Task: estimate the DFT-r2SCAN result for monoclinic YAgSSe in P2₁ (at 2 GPa).
Answer: mean atomic volume 22.5 Å³ per atom

Q: What does PET-MAD-S 1.6 (machine-learned potential) give for orthorhombic Ga₄BPAs₄ in Imm2?
A: The Hill shear modulus is 53.51 GPa, the modulus of elasticity (Hill average) is 130.1 GPa, the Poisson's ratio (Voigt–Reuss–Hill average) is 0.215, the estimated Vickers hardness (empirical correlation) is 8.080 GPa, the longitudinal wave speed c_L in a polycrystal is 5.382 km s⁻¹ and the polycrystalline transverse sound velocity is 3.241 km s⁻¹.

Task: estimate the PET-OMat-S (machine-learned potential) result for cubic KNbO₃.
Answer: mean atomic volume 13.3 Å³ per atom
Experiment gives KNbO3 (P4mm) a volume of 12.98 Å³/atom (diffraction).

Task: estimate the r2SCAN+D3(BJ) result for trigonal TaSn₂Se₄Te₂ in P3m1.
Answer: heat of formation -0.23 eV/atom

Task: estimate the BEEF-vdW result for monoclinic Pd₄AuCuSn₄ in Pm.
Answer: mean atomic volume 20.2 Å³ per atom

Q: What does GLLB-SC give for tetragonal CdTiO₃ in I4/mcm?
A: The theoretical E_g is 3.61 eV.
Experiment gives CdTiO3 (phase not stated) a band gap of 2.8 eV.

Q: What does rev-vdW-DF2 give for orthorhombic AgC₄N₃ in Ima2?
A: The longest N–neighbour distance in the first coordination sphere is 1.172 Å.

Q: What does MS-PBEl give for monoclinic Sc₂Te₂ClBr in Cm (remark: doubtful)?
A: The m_e* is 1.49 m_0.

Q: What does PET-OMat-S (machine-learned potential) give for Rh7Zn in Fm-3m (remark: without LO-TO splitting)?
A: The maximum zone-center phonon frequency (no LO-TO splitting) is 248 1/cm.

Task: estimate the MACE-MPA-0+D3(BJ) (machine-learned potential) result for CdHg3BeTe5 in R3m.
Answer: lowest optical-branch frequency at the BZ center (negative for an imaginary mode) 16.45 1/cm

Task: estimate the AM05 result for rhombohedral KLaIn₂Cl₆ in R3.
Answer: directionally averaged hole effective mass (harmonic mean) 2.148 m_0

Q: What does DFT-HSE06 give for In4GaPAs4 in Imm2?
A: The theoretical smallest direct gap is 0.583 eV.

Q: What does AM05 give for orthorhombic Na₄Si₃Ge in Pmm2 (remark: doubtful: it includes the strain energy of another functional's geometry)?
A: The heat of formation is 0.04 eV/atom.

Q: What does DFT-PBEsol give for rhombohedral K₂ScTlI₆ in R3 (remark: doubtful)?
A: The m_e* is 2.37 m_0.

Q: What does DFT-PBEsol give for cubic VMnFeAl in F4̄3m?
A: The Debye temperature derived from elastic moduli is 633.0 K.

Task: estimate the DFT-PBEsol result for monoclinic Y₄AuAsSe₂ in P2/m.
Answer: heat of formation -1.52 eV/atom

Task: estimate the PET-OMAD-S (machine-learned potential) result for LuGaSn2 in P4/nmm.
Answer: elastic stiffness constant C44 17.69 GPa, Poisson's ratio (Voigt–Reuss–Hill average) 0.350, longitudinal wave speed c_L in a polycrystal 3.209 km s⁻¹, polycrystalline transverse sound velocity 1.542 km s⁻¹ and Debye temperature derived from elastic moduli 183.0 K

Task: estimate the DFT-PBEsol result for orthorhombic AgSbTe₂ in Amm2.
Answer: mean density of states in a window of roughly ±0.2 eV centred on E_F 0.429 states/eV per atom, average band velocity magnitude at E_F 6.572 10⁵ m/s, Hill shear modulus 19.88 GPa, modulus of elasticity (Hill average) 53.81 GPa, structural energy difference relative to the Cmmm form -6.74 meV per atom and Poisson's ratio (Voigt–Reuss–Hill average) 0.353

Q: What does DFT-HSE06 give for tetragonal GaSnBi in I4mm (+1% biaxial strain in the (100) plane)?
A: The theoretical E_g is 0.00 eV.

Q: What does DFT-r2SCAN give for monoclinic Sr₂Fe₂CP₂ in C2/m?
A: The length of lattice vector a is 10.76 Å, the lattice constant b is 3.849 Å, the lattice constant c is 7.050 Å, the mass density is 4.932 g/cm³, the mean distance to the closest neighbouring atom is 2.173 Å and the lattice parameter β (conventional cell) is 123.6 deg.

Q: What does MACE-MPA-0 (machine-learned potential) give for orthorhombic Hf₂PdN in Cmcm?
A: The bulk modulus K is 173 GPa.

Q: What does rVV10 give for triclinic C₆H₁₀Cl₄N₄Sn in P1̄?
A: The heat of formation is -0.30 eV/atom.

Q: What does MS2 give for tetragonal Fr₂CuF₅ in P4/mmm?
A: The total magnetic moment per atom is 0.23 μB per atom.

Task: estimate the DFT-PBEsol result for TaVPd in P4mm (at 1.5 GPa).
Answer: mean density of states in a window of roughly ±0.2 eV centred on E_F 0.898 states/eV per atom

Task: estimate the DFT-PBEsol result for tetragonal Ba₂ZrGeO₆ in P4/mmm (P4/mmm order with 67% unlike pairs).
Answer: configurational energy (Fm3̄m ordering taken as zero) 29.29 meV per atom

Q: What does r2SCAN+rVV10 give for tetragonal MnNiP in P4/nmm?
A: The total magnetic moment per atom is 1.04 μB per atom.

Q: What does DFT-PBEsol give for tetragonal FeAlSn in I4mm (on the lattice of FeAlGe)?
A: The elastic stiffness constant C12 is 237.7 GPa, the elastic stiffness constant C13 is 206.7 GPa, the elastic stiffness constant C33 is 414.6 GPa, the elastic stiffness constant C44 is 153.8 GPa, the maximum site-projected spin moment is 0.888 Bohr magnetons and the Poisson's ratio (Voigt–Reuss–Hill average) is 0.345.

Task: estimate the DFT-r2SCAN result for rhombohedral RuNi₃Ti₃Al in R3m.
Answer: theoretical E_g 0.00 eV

Task: estimate the DFT-PBEsol result for RbKZnS in F-43m.
Answer: mean atomic volume 29.2 Å³ per atom

Q: What does DFT-PBEsol give for Pb4Fe3O8I in P4/mmm (at 3 GPa)?
A: The total magnetic moment per atom is 0.70 μB per atom.

Task: estimate the EAM (force field) result for tetragonal Pt₅Ni₄Co in P4/mmm (+3.6% shear strain between [110] and [001]).
Answer: energy difference ΔE with respect to the unstrained lattice 4.556 meV per atom and shear stress 3.207 GPa

Q: What does SG4 give for orthorhombic Ta₃Co₅ in Cmmm (at 8 GPa)?
A: The mean atomic volume is 12.4 Å³ per atom.